Computed values

* Al3GaN4 [P21], Mg substituting for Al (Mg_Al) (site 2 of 3), 1-in-12 replacement: PBEsol computed largest gap near EF 3.389 eV, computed E_LUMO − E_HOMO 0.000 eV [experimental value: Al0.75Ga0.25N (alloy, wurtzite, P63mc): band gap 5.25 eV (film, 300 K, deep-UV photoluminescence)]